Q: What does rev-vdW-DF2 give for Cd<sub>2</sub>Si<sub>2</sub>S<sub>3</sub>Te<sub>3</sub> [C2/m, #12]?
A: The volume is 23.7 Å³/atom.

Q: What does PBE give for AgCu<sub>3</sub>Ni<sub>2</sub>Sn<sub>2</sub> [Amm2, #38]?
A: The volume is 14.8 Å³/atom.

Task: estimate the PBE+D3 result for rock-salt NaCl [Fm-3m, #225].
Answer: volume 22.7 Å³/atom
In experiments on it, the volume is 22.43 Å³/atom (diffraction).

Q: What does LDA give for MnSe [I-4m2, #119] ((110) plane strained biaxially by -2%)?
A: The volume is 21.3 Å³/atom.
Experimentally, unstrained MnSe (P63mc) has a volume of 24.70 Å³/atom (diffraction).

Task: estimate the PET-MAD-S 1.6 (machine-learned potential) result for TaSnPt<sub>2</sub>Te<sub>8</sub> [P2/m, #10].
Answer: volume 28.7 Å³/atom

Task: estimate the PBE result for K<sub>8</sub>LiAlP<sub>4</sub> [C2/m, #12].
Answer: volume 36.3 Å³/atom

Task: estimate the r2SCAN result for WMo<sub>2</sub>Si<sub>6</sub> [C222, #21] ((010) plane strained biaxially by +3%).
Answer: volume 14.0 Å³/atom

Task: estimate the MACE-MPA-0+D3(BJ) (machine-learned potential) result for SnSrTi<sub>2</sub>O<sub>6</sub> [P4/mmm, #123].
Answer: volume 12.1 Å³/atom

Task: estimate the PBE result for Ba<sub>3</sub>Mg<sub>2</sub>Bi<sub>3</sub> [P-4m2, #115] (at 3 gigapascals).
Answer: volume 35.4 Å³/atom

Task: estimate the PBE result for CdZn [Fd-3m].
Answer: volume 19.7 Å³/atom

Q: What does SevenNet-0 (machine-learned potential) give for Sr<sub>2</sub>TiRuO<sub>6</sub> [I4/m, #87]?
A: The volume is 12.4 Å³/atom.

Task: estimate the PBEsol result for C15 ScAl2 [Fd-3m] (at 9 GPa).
Answer: volume 16.4 Å³/atom

Task: estimate the PET-MAD-S 1.6 (machine-learned potential) result for KGeBiBr<sub>2</sub> [P-6m2, #187] (at 1.5 gigapascals).
Answer: volume 35.4 Å³/atom

Task: estimate the PET-OMat-S (machine-learned potential) result for Sr3Zr3In2N2 [P-4m2] (+2.4% biaxial strain in the (001) plane).
Answer: volume 23.7 Å³/atom

Task: estimate the r2SCAN result for V2CN [R-3m].
Answer: volume 8.8 Å³/atom

Task: estimate the PBEsol result for O3-NaRhO<sub>2</sub> [R-3m, #166] ((0001) plane strained biaxially by -3%).
Answer: volume 10.4 Å³/atom
When unstrained NaRhO2 (R-3m) is measured, the volume is 10.75 Å³/atom (diffraction).

Q: What does SevenNet-0 (machine-learned potential) give for HfNbO4 [No. 65]?
A: The volume is 12.6 Å³/atom.

Task: estimate the PBEsol result for MgZn<sub>3</sub>S<sub>4</sub> [Pm, #6] (Pm configuration, 33% heteroatomic pairs).
Answer: volume 20.0 Å³/atom

Q: What does PBE give for D022 NbAl<sub>3</sub> [I4/mmm, #139]?
A: The volume is 16.0 Å³/atom.

Q: What does MACE-MPA-0 (machine-learned potential) give for Hf<sub>2</sub>NbN<sub>3</sub> [I4/mmm, #139]?
A: The volume is 11.5 Å³/atom.

Q: What does PBEsol give for wurtzite SiC (wurtzite starting geometry)?
A: The volume is 10.5 Å³/atom.
In the lab, it shows a volume of 10.34 Å³/atom (diffraction).

Q: What does PBEsol give for GeSiO<sub>4</sub> [C222<sub>1</sub>, #20] (+2% axial strain in the [001] direction)?
A: The volume is 13.7 Å³/atom.

Q: What does r2SCAN give for CaZnO<sub>2</sub> [R-3m, #166] (R-3m configuration, 38% heteroatomic pairs)?
A: The volume is 11.6 Å³/atom.

Q: What does PET-OMAD-S (machine-learned potential) give for VTi<sub>3</sub>Si<sub>4</sub> [Pmmm, #47]?
A: The volume is 13.8 Å³/atom.

Q: What does PET-OMat-S+D3(BJ) (machine-learned potential) give for Mg<sub>2</sub>ZnCl<sub>6</sub> [C2/m, #12]?
A: The volume is 21.8 Å³/atom.

Q: What does PBE+D3(BJ) give for TiZrS<sub>4</sub> [P3m1, #156]?
A: The volume is 20.4 Å³/atom.

Task: estimate the PBEsol result for Cs<sub>2</sub>CdPbBr<sub>6</sub> [Fm-3m, #225].
Answer: volume 36.4 Å³/atom

Task: estimate the PET-OMat-S (machine-learned potential) result for CoAuCu [P3m1, #156] (at 10 gigapascals).
Answer: volume 13.1 Å³/atom

Task: estimate the WC result for tausonite (SrTiO<sub>3</sub>).
Answer: volume 11.9 Å³/atom
Experimentally, it has a volume of 11.91 Å³/atom (diffraction).

Q: What does GFN1-xTB (tight binding) give for SnGe<sub>7</sub>Si<sub>2</sub> [R3m, #160]?
A: The volume is 24.6 Å³/atom.

Q: What does PBE give for Fe<sub>3</sub>Co<sub>2</sub>Pt [Imma, #74] ((001) plane strained biaxially by +1%)?
A: The volume is 12.5 Å³/atom.

Q: What does MS2 give for GaAlP2 [P3m1] (+1.5% uniaxial strain along [11-20])?
A: The volume is 20.8 Å³/atom.